Simulation summary

Q: What does PBEsol give for a sheet of TiPBr (+1.5% uniaxial strain in its plane, at right angles to a shortest lattice vector)?
A: The vacuum work function is 5.4 eV.

Experimentally, Ga1 N1 (P63mc) has a volume of 11.52 Å³/atom (diffraction).
Task: estimate the rev-vdW-DF2 result for Ga1 N1 [Fmm2].
Answer: cell volume per atom 14 Å^3/atom

Q: What does PBE+D3(BJ) give for Nb3 S8 W1 [P-6m2] (+1% biaxial strain in the (0001) plane) (remark: doubtful)?
A: The DOS near E_F (about ±0.4 eV) is 0.519 states/eV per atom.

Task: estimate the LDA result for a 2D sheet of Cd1 Cl2 (+3% uniaxial strain in its plane, at right angles to a shortest lattice vector, other dimensions held) (remark: without LO-TO splitting).
Answer: top zone-centre optical mode 234 cm-1

As measured, Pb (Fm-3m) has a volume of 30.32 Å³/atom (diffraction).
Task: estimate the r2SCAN result for body-centered cubic Pb.
Answer: cell volume per atom 31 Å^3/atom

Task: estimate the PBEsol result for Al1 Ga1 In2 O6 [R3] (at 12 GPa).
Answer: relative change in volume ΔV/V_0 -5.957 %

Q: What does PBEsol give for K2SbNbO6 [Pm] (remark: doubtful: it relaxed to a cell whose proportions differ from the given one's by over 8%)?
A: The hole effective mass (harmonic mean over directions) is 1.210 mₑ, the G_VRH is 101.0 GPa, the E_VRH is 248.3 GPa, the ν (Hill average) is 0.229 and the speed of sound (longitudinal, polycrystalline) is 7.507 km s⁻¹.

Task: estimate the PBE result for Fe1 Mn1 Ni1 Pt1 [Pmmm] (remark: doubtful: it includes the strain energy of another functional's geometry).
Answer: formation energy from the elements -0.2 eV per atom